{"compound": "copper mercury aluminum telluride (CuHg2AlTe4)", "space_group": "Pmn21", "method": "DFT-PBEsol", "volume [Å³/atom]": 30}
{"compound": "1T-TaTe2", "space_group": "P-3m1", "method": "rVV10", "volume [Å³/atom]": 28, "experiment": "TaTe2 (C2/m): volume 26.32 Å³/atom (diffraction)"}
{"compound": "Ta2W2S5Te3", "space_group": "P3m1", "method": "r²SCAN+D3(BJ)", "volume [Å³/atom]": 21}
{"compound": "Cr-Mn-Ni compound CrMn3Ni2", "space_group": "Amm2", "system": "12 GPa", "method": "MEAM (force field)", "volume [Å³/atom]": 11}
{"compound": "rock-salt BeO", "method": "LAK", "volume [Å³/atom]": 6, "experiment": "BeO (P63mc): volume 6.90 Å³/atom (diffraction)"}
{"compound": "Pb2BiTaO6", "space_group": "C2/m", "system": "-1% biaxial strain in the (100) plane", "method": "MACE-MPA-0 (machine-learned potential)", "volume [Å³/atom]": 15}
{"compound": "Ir2CuAl4", "space_group": "R-3m", "system": "+0.5% biaxial strain in the (0001) plane", "method": "PET-OMAD-S (machine-learned potential)", "volume [Å³/atom]": 15}
{"compound": "SiO2", "space_group": "Ama2", "system": "8 GPa", "method": "Vashishta (force field)", "volume [Å³/atom]": 12, "experiment": "SiO2 (P3121) at ambient pressure: volume 12.58 Å³/atom (diffraction)"}
{"compound": "HfRhPdZn", "space_group": "I-4m2", "method": "OFR2", "volume [Å³/atom]": 15}
{"compound": "SeS", "space_group": "P1", "system": "(001)-plane biaxial strain: +1%", "method": "rev-vdW-DF2", "remark": "doubtful: it relaxed to a cell whose proportions differ from the given one's by over 8%", "volume [Å³/atom]": 25}
{"compound": "Ni-Au compound Ni7Au2", "space_group": "P-62m", "method": "DFT-r2SCAN", "volume [Å³/atom]": 13}
{"compound": "Ag-Pd-Al compound Ag2PdAl3", "space_group": "P3m1", "method": "MACE-MPA-0 (machine-learned potential)", "volume [Å³/atom]": 16}